Simulation summary

Zr4Ir4Si3Ge (Pm), -4.5% uniaxial strain along [100] by r2SCAN meta-GGA -> a-axis length 6.283 Å, unit cell dimension b 4.042 Å, c-axis length 7.519 Å, ρ 11.22 g/cm3, average nearest-neighbor distance ⟨d_NN⟩ 2.544 Å, minimum first-shell coordination distance d_min of Ge 2.492 Å
Mn2Co3Ga (P-3m1, No. 164) by DFT (PBEsol) -> a-axis length 3.975 Å, c-axis length 9.760 Å, ρ 8.864 g/cm3, average nearest-neighbor distance ⟨d_NN⟩ 2.419 Å
CTe2 (carbon ditelluride) (Cmce, No. 64), under 0.5 GPa by r2SCAN+D3(BJ) -> a-axis length 6.800 Å, unit cell dimension b 6.202 Å, c-axis length 9.169 Å, ρ 4.590 g/cm3, average nearest-neighbor distance ⟨d_NN⟩ 1.907 Å
SrCu2O3 (Pmmn, No. 59), (010) plane strained biaxially by +1.6% by DFT (PBEsol) -> a-axis length 3.985 Å, unit cell dimension b 11.33 Å, c-axis length 3.555 Å, ρ 5.437 g/cm3, average nearest-neighbor distance ⟨d_NN⟩ 1.996 Å, minimum first-shell coordination distance d_min of O 1.871 Å
CaSb (P63/mmc), +1.5% biaxial strain in the (0001) plane by r2SCAN meta-GGA -> a-axis length 4.863 Å
HfTi2VO8 (C222, No. 21) by r2SCAN meta-GGA -> a-axis length 5.425 Å, unit cell dimension b 9.700 Å, c-axis length 5.428 Å, ρ 5.270 g/cm3, average nearest-neighbor distance ⟨d_NN⟩ 1.947 Å
YPdGa (P-62m, No. 189), (0001) plane strained biaxially by -2.4% by r2SCAN meta-GGA -> a-axis length 7.159 Å, c-axis length 3.931 Å, ρ 7.567 g/cm3, average nearest-neighbor distance ⟨d_NN⟩ 2.760 Å, minimum first-shell coordination distance d_min of Y 2.922 Å, longest Y bond length in the first coordination shell 3.233 Å
NdNiAl2 (Cmcm), +1% uniaxial strain along [001] by DFT (PBEsol) -> a-axis length 4.049 Å, unit cell dimension b 10.37 Å, c-axis length 6.980 Å, ρ 5.822 g/cm3, average nearest-neighbor distance ⟨d_NN⟩ 2.525 Å, minimum first-shell coordination distance d_min of Al 2.442 Å
A15 V3Au, (111) plane strained biaxially by -0.75% by r2SCAN meta-GGA -> a-axis length 4.835 Å, ρ 10.28 g/cm3, average nearest-neighbor distance ⟨d_NN⟩ 2.488 Å, minimum first-shell coordination distance d_min of V 2.418 Å, longest V bond length in the first coordination shell 2.994 Å, strain component in the direction normal to (111) 0.911 %; vs experiment: unstrained V3Au (A15, Pm-3n): a = 4.88 Å
Cs2NaLi2Br5 (P1, No. 1), uniaxial [100] strain of +1.5% by DFT (PBEsol) -> a-axis length 4.528 Å
C26H18N4Ni (Cmc2_1, No. 36), under 1 GPa by r2SCAN+rVV10 (remark: doubtful) -> a-axis length 20.11 Å, unit cell dimension b 12.60 Å, c-axis length 6.604 Å, ΔV/V -5.471 %; vs experiment: C26H18N4Ni (Cmc21): a = 20.428, b = 12.905, c = 6.973 Å (150 K, diffraction, on the paper's own axes)
AuIn2 (Pnma, No. 62), (001) plane strained biaxially by -2% by r2SCAN meta-GGA -> a-axis length 7.371 Å, unit cell dimension b 4.090 Å, c-axis length 8.882 Å, ρ 10.58 g/cm3, average nearest-neighbor distance ⟨d_NN⟩ 2.843 Å, minimum first-shell coordination distance d_min of Au 2.756 Å; vs experiment: unstrained AuIn2 (Fm-3m): density 10.3 g/cm³
Pt3Ni4Si (P4/mmm, No. 123), under 9 GPa by r2SCAN meta-GGA -> a-axis length 2.704 Å, c-axis length 13.16 Å, ρ 14.64 g/cm3, average nearest-neighbor distance ⟨d_NN⟩ 2.475 Å, average nearest-neighbor distance at the 12-coordinate Pt site 2.635 Å
BiAs7O12 (P1, No. 1) by rev-vdW-DF2 -> a-axis length 5.469 Å, unit cell dimension b 6.867 Å, c-axis length 8.061 Å, ρ 5.077 g/cm3, average nearest-neighbor distance ⟨d_NN⟩ 1.840 Å
SnPbSi4CGe5 (R3, No. 146), (0001) plane strained biaxially by +1.6% by r2SCAN meta-GGA -> a-axis length 6.845 Å, c-axis length 19.49 Å, ρ 5.123 g/cm3, average nearest-neighbor distance ⟨d_NN⟩ 2.280 Å, minimum first-shell coordination distance d_min of Sn 2.352 Å, longest Sn bond length in the first coordination shell 2.594 Å
Pt2Mo-type VNi2 (Immm) by r2SCAN meta-GGA -> a-axis length 2.503 Å, unit cell dimension b 3.531 Å, c-axis length 7.537 Å, ρ 8.394 g/cm3, average nearest-neighbor distance ⟨d_NN⟩ 2.494 Å, minimum first-shell coordination distance d_min of Ni 2.491 Å; vs experiment: a = 2.559, b = 3.549, c = 7.641 Å (diffraction, on the paper's own axes)
ZrTaW2C4 (C2/m, No. 12), under 4.5 GPa by r2SCAN meta-GGA -> a-axis length 10.38 Å, unit cell dimension b 3.136 Å, c-axis length 5.493 Å, ρ 12.95 g/cm3, average nearest-neighbor distance ⟨d_NN⟩ 2.172 Å, minimum first-shell coordination distance d_min of Ta 2.193 Å
Zn2SiO4 (zinc orthosilicate) (I-42d, No. 122) by HSE06 hybrid DFT -> a-axis length 7.045 Å, c-axis length 6.479 Å, ρ 4.603 g/cm3, average nearest-neighbor distance ⟨d_NN⟩ 1.733 Å; vs experiment: a = 7.007, c = 6.464 Å (diffraction structure refinement); Zn2SiO4 (willemite, R-3): density 4 g/cm³ (specific gravity)
InGaAsSb (P4/mmm, No. 123), under 1 GPa by r2SCAN meta-GGA -> a-axis length 4.006 Å, c-axis length 5.806 Å, ρ 6.795 g/cm3, average nearest-neighbor distance ⟨d_NN⟩ 2.833 Å, minimum first-shell coordination distance d_min of In 2.833 Å, longest In bond length in the first coordination shell 2.903 Å
C2As2F12N2Te4 (P2_1/c, No. 14) by HSE06+D3 -> a-axis length 6.772 Å, unit cell dimension b 10.48 Å, c-axis length 13.12 Å, ρ 3.695 g/cm3, average nearest-neighbor distance ⟨d_NN⟩ 1.800 Å, conventional unit-cell parameter β 114.8 degrees
Ru3Ni (Pmm2, No. 25), (001) plane strained biaxially by +1.5% by r2SCAN meta-GGA -> a-axis length 2.735 Å, unit cell dimension b 4.243 Å, c-axis length 4.526 Å, ρ 11.44 g/cm3, average nearest-neighbor distance ⟨d_NN⟩ 2.593 Å, minimum first-shell coordination distance d_min of Ni 2.588 Å
SrSb4O6Br2 (I4/mmm), -1.5% biaxial strain in the (001) plane by HSE06+D3 -> a-axis length 3.723 Å, c-axis length 33.46 Å, ρ 5.945 g/cm3, average nearest-neighbor distance ⟨d_NN⟩ 2.307 Å, minimum first-shell coordination distance d_min of Br 3.068 Å, longest Br bond length in the first coordination shell 4.293 Å
C6H8N2O2S (P2_1/c, No. 14) by rVV10 -> a-axis length 7.720 Å, unit cell dimension b 12.82 Å, c-axis length 7.541 Å, ρ 1.581 g/cm3, average nearest-neighbor distance ⟨d_NN⟩ 1.160 Å, conventional unit-cell parameter β 104.2 degrees; vs experiment: a = 7.82, b = 12.99, c = 7.62 Å (150 K, XRD, on the paper's own axes)
Ru2P2SeS (P-1), P-1 order with 57% unlike pairs by HSE06 hybrid DFT -> a-axis length 5.780 Å, unit cell dimension b 5.864 Å, c-axis length 11.66 Å, ρ 6.773 g/cm3, average nearest-neighbor distance ⟨d_NN⟩ 2.298 Å
Ti3MoCo2Si3 (Amm2, No. 38), (001) plane strained biaxially by +1% by r2SCAN meta-GGA -> a-axis length 3.481 Å, unit cell dimension b 10.87 Å, c-axis length 6.494 Å, ρ 5.968 g/cm3, average nearest-neighbor distance ⟨d_NN⟩ 2.422 Å, minimum first-shell coordination distance d_min of Co 2.295 Å
Sc5In3 (P4/mmm) by DFT (PBEsol) -> a-axis length 3.253 Å, c-axis length 16.80 Å, ρ 5.319 g/cm3, average nearest-neighbor distance ⟨d_NN⟩ 3.082 Å, smallest separation between any indium atom and another atom 3.077 Å
TiNi4Au (F-43m, No. 216), under 10 GPa by r2SCAN meta-GGA -> a-axis length 6.552 Å, ρ 11.33 g/cm3, average nearest-neighbor distance ⟨d_NN⟩ 2.449 Å, minimum first-shell coordination distance d_min of Ti 2.716 Å, longest Ti bond length in the first coordination shell 2.837 Å, ΔV/V -4.203 %
VGe2 (vanadium digermanide) (I4/mmm, No. 139) by r2SCAN meta-GGA -> a-axis length 3.259 Å, c-axis length 8.173 Å, ρ 7.506 g/cm3, average nearest-neighbor distance ⟨d_NN⟩ 2.637 Å, smallest separation between any vanadium atom and another atom 2.653 Å
UCoAl (P-62m, No. 189), (0001) plane strained biaxially by +0.75% by DFT (PBEsol) -> a-axis length 6.489 Å, c-axis length 3.956 Å, ρ 11.19 g/cm3, average nearest-neighbor distance ⟨d_NN⟩ 2.595 Å, minimum first-shell coordination distance d_min of Al 2.501 Å, longest Al bond length in the first coordination shell 3.105 Å; vs experiment: unstrained UCoAl (Fe2P type, P-62m): a = 6.686 Å
NaSc2BiO6 (R3, No. 146) by DFT (PBEsol) -> a-axis length 5.485 Å, c-axis length 14.67 Å, ρ 5.446 g/cm3, average nearest-neighbor distance ⟨d_NN⟩ 2.091 Å
Zr5N4 (R-3m, No. 166) by r2SCAN meta-GGA -> a-axis length 3.242 Å, c-axis length 39.88 Å, ρ 7.029 g/cm3, average nearest-neighbor distance ⟨d_NN⟩ 2.277 Å, minimum first-shell coordination distance d_min of N 2.253 Å, longest N bond length in the first coordination shell 2.318 Å
zircon-type hafnium(IV) silicate, uniaxial [001] strain of -0.5% by HSE06 hybrid DFT -> a-axis length 6.570 Å, c-axis length 5.917 Å, ρ 7.038 g/cm3, average nearest-neighbor distance ⟨d_NN⟩ 1.702 Å, longest Hf bond length in the first coordination shell 2.241 Å, average lateral strain 0.151 %; vs experiment: unstrained HfSiO4 (hafnon (zircon type), I41/amd): density 6.97 g/cm³; unstrained HfSiO4 (hafnon, zircon type, I41/amd): a = 6.58, c = 5.98 Å (X-ray diffraction)